Compound & Space group & Case & Functional & Remark & Result & experimental value \\
\hline
ordered Mg$_{0.4}$Zn$_{0.6}$S & R3m, no. 160 & point defect Li$_\text{Mg}$ (site 2 of 2), 1 out of 8 & r²SCAN+D4 & - & calculated widest band gap in the vicinity of the Fermi level 2.998 eV; calculated energy separation between the highest filled and lowest empty states 0.000 eV & - \\
β-Si$_{3}$N$_{4}$ & - & point defect B$_\text{Si}$, 16.7% B doping & DFT-LDA & doubtful: the moment doesn't fit the electron count, so bands are partly filled on this k-mesh & calculated widest band gap in the vicinity of the Fermi level 3.944 eV; calculated energy separation between the highest filled and lowest empty states 0.000 eV & undoped Si3N4 (amorphous): band gap 5.0 eV (stoichiometric) \\
Ga1 N1 & Cmc2$_{1}$, no. 36 & (11$\bar{2}$0) biaxial strain, ε$_{∥}$ = +1.5% & DFT (PBEsol) & - & calculated widest band gap in the vicinity of the Fermi level 1.516 eV; calculated energy separation between the highest filled and lowest empty states 1.516 eV & unstrained Ga1 N1 (hexagonal, P63mc): band gap 3.4 eV \\
Na7Al3O8 & P-1 & neutral Al vacancy (site 3 of 3), 36-atom cell & DFT (PBEsol) & - & calculated widest band gap in the vicinity of the Fermi level 2.531 eV; calculated energy separation between the highest filled and lowest empty states 0.000 eV & - \\
ordered Si$_{2.5}$Ge$_{0.5}$N$_{4}$ & Cc, no. 9 & point defect Al$_\text{Si}$ (site 2 of 5), 1 out of 10 & DFT (PBEsol) & doubtful: the cell isn't fully relaxed & calculated widest band gap in the vicinity of the Fermi level 4.220 eV; calculated energy separation between the highest filled and lowest empty states 0.000 eV & - \\
Pt1 S7 Se1 Sn3 & R3m, no. 160 & - & hybrid DFT (HSE06) & - & calculated widest band gap in the vicinity of the Fermi level 1.638 eV; calculated energy separation between the highest filled and lowest empty states 1.638 eV & - \\
Ge7 Si5 & C2, no. 5 & point defect Ga$_\text{Si}$ (next to 2 Ge and 2 Si), 6.67% Ga doping & DFT (PBE) & doubtful: the k-points may have missed a band edge, or a crossing of bands & calculated widest band gap in the vicinity of the Fermi level 0.484 eV & - \\
ordered In$_{0.625}$Ga$_{0.375}$Se$_{0.625}$S$_{0.375}$ & P1, no. 1 & - & HSEsol & - & calculated widest band gap in the vicinity of the Fermi level 1.354 eV; calculated energy separation between the highest filled and lowest empty states 1.354 eV & - \\
As3 Ca2 Cs1 Rb4 & I4/mmm, no. 139 & point defect Va$_\text{As}^{0}$ (4-fold site), 30-atom simulation cell & DFT-LDA & doubtful & calculated widest band gap in the vicinity of the Fermi level 0.217 eV & - \\
Ga5AlAsSb5 & Pmm2 & - & DFT (r2SCAN) & - & calculated widest band gap in the vicinity of the Fermi level 0.493 eV; calculated energy separation between the highest filled and lowest empty states 0.493 eV & - \\
Ge1 N4 Si2 & P2$_{1}$/m, no. 11 & - & hybrid DFT (HSE06) & - & calculated widest band gap in the vicinity of the Fermi level 5.149 eV; calculated energy separation between the highest filled and lowest empty states 5.149 eV & - \\
SnSSe & R3m & neutral Se-on-Sn antisite (site 2 of 2), 24-atom cell & HSEsol & - & calculated widest band gap in the vicinity of the Fermi level 1.126 eV; calculated energy separation between the highest filled and lowest empty states 1.126 eV & SnSSe (alloy, P-3m1): band gap 1.59 eV (nanostructure, diffuse reflectance) \\
GeSi15 & Amm2 & In substituting for Si (site 4 of 8), 1 in 30 & hybrid DFT (HSE06) & - & calculated widest band gap in the vicinity of the Fermi level 0.684 eV; calculated energy separation between the highest filled and lowest empty states 0.000 eV & - \\
Ga1 In2 N4 Y1 & Cm, no. 8 & point defect Va$_\text{Ga}^{0}$, 32-atom simulation cell & DFT (r2SCAN) & doubtful & calculated widest band gap in the vicinity of the Fermi level 0.450 eV; calculated energy separation between the highest filled and lowest empty states 0.433 eV & - \\
WMo3S2Se6 & Cm & - & HSE06@PBE & - & calculated widest band gap in the vicinity of the Fermi level 1.325 eV; calculated energy separation between the highest filled and lowest empty states 1.325 eV & - \\
MgCdHgSe3 & P3m1 & - & mBJ & - & calculated widest band gap in the vicinity of the Fermi level 1.254 eV; calculated energy separation between the highest filled and lowest empty states 1.254 eV & - \\
ordered Sc$_{0.5}$In$_{0.5}$N & R$\bar{3}$m, no. 166 & point defect Va$_\text{Sc}^{0}$, 32-atom simulation cell & BLYP & doubtful & calculated widest band gap in the vicinity of the Fermi level 1.225 eV & - \\
Ge2 N4 Si1 & P2$_{1}$/m, no. 11 & point defect Va$_\text{Ge}^{0}$ (site 2 of 2), 28-atom simulation cell & hybrid DFT (HSE06) & - & calculated widest band gap in the vicinity of the Fermi level 1.661 eV; calculated energy separation between the highest filled and lowest empty states 0.957 eV; net spin magnetization integrated over the cell 4 μ_B; maximum site-projected spin moment 0.615 μ_B & - \\
ZrTiSn2S8 & P3m1 & - & HSEsol & - & calculated widest band gap in the vicinity of the Fermi level 1.078 eV; calculated energy separation between the highest filled and lowest empty states 1.078 eV & - \\
Mo1 S4 Sn1 & P$\bar{6}$m2, no. 187 & point defect Sn$_\text{i}^{0}$, 24-atom simulation cell & hybrid DFT (HSE06) & - & calculated widest band gap in the vicinity of the Fermi level 0.409 eV; calculated energy separation between the highest filled and lowest empty states 0.000 eV & - \\
Al2PAs & P3m1 & Ga substituting for Al (site 3 of 6), 1 in 24 & DFT-LDA & - & calculated widest band gap in the vicinity of the Fermi level 1.406 eV; calculated energy separation between the highest filled and lowest empty states 1.406 eV & - \\
HfSn3S8 & R-3m & P substituting for S (next to 3 Sn), 1 in 32 & optB88-vdW & - & calculated widest band gap in the vicinity of the Fermi level 0.294 eV; calculated energy separation between the highest filled and lowest empty states 0.294 eV & - \\
SnSiO4 & P-421m & - & PBE0@PBE & - & calculated widest band gap in the vicinity of the Fermi level 4.750 eV; calculated energy separation between the highest filled and lowest empty states 4.750 eV & - \\
ordered Mg$_{0.375}$Zn$_{0.625}$O & Pm, no. 6 & point defect Y$_\text{Mg}$ (site 2 of 3), 1 out of 6 & DFT-LDA & - & calculated widest band gap in the vicinity of the Fermi level 1.406 eV; calculated energy separation between the highest filled and lowest empty states 0.000 eV & - \\
Hf1 S1 Se1 & Cm, no. 8 & point defect Va$_\text{Se}^{0}$ (site 3 of 3), 27-atom simulation cell & rVV10 & - & calculated widest band gap in the vicinity of the Fermi level 0.981 eV; calculated energy separation between the highest filled and lowest empty states 0.000 eV & - \\
Ag3 Bi1 In2 O6 & C2/m, no. 12 & point defect Bi$_\text{i}^{0}$, 36-atom simulation cell & DFT-LDA & - & calculated widest band gap in the vicinity of the Fermi level 0.866 eV; calculated energy separation between the highest filled and lowest empty states 0.000 eV & - \\
ordered In$_{0.5}$Ga$_{0.5}$Se & P$\bar{6}$m2, no. 187 & - & HSE06@PBE & - & calculated widest band gap in the vicinity of the Fermi level 1.060 eV; calculated energy separation between the highest filled and lowest empty states 1.060 eV & - \\
Mg1 O1 & Fm$\bar{3}$m, no. 225 & point defect O$_\text{i}^{0}$, 54-atom simulation cell & r²SCAN+rVV10 & - & calculated widest band gap in the vicinity of the Fermi level 5.092 eV; calculated energy separation between the highest filled and lowest empty states 5.092 eV & undoped Mg1 O1 (rocksalt, Fm-3m): band gap 7.5 eV (direct) \\
Bi3 Sb1 Te6 & - & point defect Sb$_\text{Bi}^{0}$ (site 1 of 3) in a sheet, 20-atom simulation cell & PBEsol+D3 & - & calculated widest band gap in the vicinity of the Fermi level 0.692 eV; calculated energy separation between the highest filled and lowest empty states 0.692 eV & - \\
B1 C7 Cs1 & Amm2, no. 38 & point defect Va$_\text{B}^{0}$, 36-atom simulation cell & HSE06@PBE & doubtful: the k-points may have missed a band edge, or a crossing of bands & calculated widest band gap in the vicinity of the Fermi level 1.259 eV; calculated energy separation between the highest filled and lowest empty states 1.259 eV & - \\
C2 Hf1 Si1 & R3m, no. 160 & point defect Ta$_\text{Hf}$, 1 out of 7 & DFT (r2SCAN) & - & calculated widest band gap in the vicinity of the Fermi level 1.416 eV; calculated energy separation between the highest filled and lowest empty states 0.000 eV & - \\
α-cristobalite SiO$_{2}$ & P4$_{1}$2$_{1}$2, no. 92 & point defect Ge$_\text{Si}$, 1 out of 8 & HSE06@PBE & - & calculated widest band gap in the vicinity of the Fermi level 7.199 eV; calculated energy separation between the highest filled and lowest empty states 7.199 eV & undoped SiO2 (amorphous): band gap 8.9 eV (approximate) \\